Computed values

1. trigonal ScAlTeO6 [P312]: HSE formation energy -2.4 eV per atom
2. Y2WN4 [Pnma]: r²SCAN formation energy -1.5 eV per atom
3. rhombohedral SrPt2Al [R-3m]: GGA-PBEsol formation energy -0.9 eV per atom
4. tetragonal BePdO2 [P4_2/mmc]: r²SCAN formation energy -1.7 eV per atom
5. M'-yttrium orthotantalate [P2/c]: r2SCANh formation energy -3.6 eV per atom; vs measured: formation enthalpy -2067 kJ/mol (M' monoclinic, powder, 298 K, oxide melt solution calorimetry with literature oxide enthalpies)
6. monoclinic rhodium orthovanadate [Cc], non-spin-polarized: r2SCAN+U formation energy -1.8 eV per atom
7. skutterudite CeFe4P12: r²SCAN formation energy -0.6 eV per atom
8. Ba4CaTiNb2O12 [P63mc]: r²SCAN formation energy -3.3 eV per atom
9. orthorhombic CaNi2CuZn2 [Cmmm]: r²SCAN formation energy -0.2 eV per atom
10. hexagonal trinickel diborate [P6/m], non-spin-polarized: r2SCAN+U formation energy -1.5 eV per atom
11. NiPtO3 [R3c]: r²SCAN formation energy -0.8 eV per atom
12. Sr4TiNb2WO12 [I4/mmm]: r²SCAN formation energy -3.1 eV per atom
13. Co2Pd3O9 [P-1]: r²SCAN formation energy -0.7 eV per atom
14. rhombohedral FeBe3AlB [R3m]: r²SCAN formation energy -0.2 eV per atom
15. tetragonal Tl4BaTe7 [P4/mbm]: r2SCAN+rVV10 formation energy -0.5 eV per atom
16. zinc-blende BeSe [F-43m]: r²SCAN formation energy -0.9 eV per atom
17. tetragonal ordered Ge0.5Si0.5Se2 [I-4]: r²SCAN formation energy -0.4 eV per atom
18. trigonal Na6BaCa3Nb2P8 [P-3m1]: HSE formation energy -0.8 eV per atom
19. cubic CaPb3S4 [Pm-3m]: r²SCAN formation energy -1.1 eV per atom
20. Rb2UWSb2O12 [P2]: r²SCAN formation energy -2.1 eV per atom
21. orthorhombic PbGeTeSe [Pmn2_1]: r2SCAN+rVV10 formation energy -0.3 eV per atom
22. Cs7TlNi8Cr12O48 [R3]: r2SCAN+U formation energy -1.7 eV per atom
23. cubic barium diiodide [Fm-3m]: r²SCAN formation energy -2.1 eV per atom; vs measured: BaI2 (PbCl2 type, Pnma): formation enthalpy -605 kJ/mol
24. rhombohedral AgRhS2 [R-3m]: r²SCAN formation energy -0.5 eV per atom
25. cubic Ca2FePdH6 [Fm-3m]: r²SCAN formation energy -0.5 eV per atom
26. alpha-iron trifluoride: r2SCAN+U formation energy -2.6 eV per atom; vs measured: formation enthalpy -1042 kJ/mol (298 K)
27. tetragonal silver monoxide [P4_2/mmc]: HSE formation energy 0.2 eV per atom; vs measured: Ag2O2 (P21/c): formation enthalpy -24.3 kJ/mol (single crystal, 298 K)
28. orthorhombic LiAl2PS2 [Pnnm]: r²SCAN formation energy -1.2 eV per atom
29. tetragonal YAsO3 [P4_12_12]: r2SCAN+rVV10 formation energy -2.7 eV per atom
30. orthorhombic Ba7Ru2O12 [P2_12_12]: r²SCAN formation energy -2.4 eV per atom
31. hexagonal Zr7Ti2O9 [P-62m]: r2SCAN+U formation energy -2.9 eV per atom
32. orthorhombic TlCu3S2 [Pbcn]: r²SCAN formation energy -0.3 eV per atom; vs measured: TlCu3S2 (C2/m): formation enthalpy -159 kJ/mol (298 K, EMF)